Computed values

Calculations on Pb2ZrCGe2 (I-4m2) with GAM yield a computed band gap of 0.0 eV.
Calculations on fergusonite LaNbO4 (C2/c) (+1.6% uniaxial strain along [001]) with r2SCAN+rVV10+SOC yield a computed band gap of 4.5 eV. In the lab, unstrained LaNbO4 (monoclinic fergusonite, C2/c) shows a band gap of 4.35 eV (powder, UV-vis diffuse reflectance).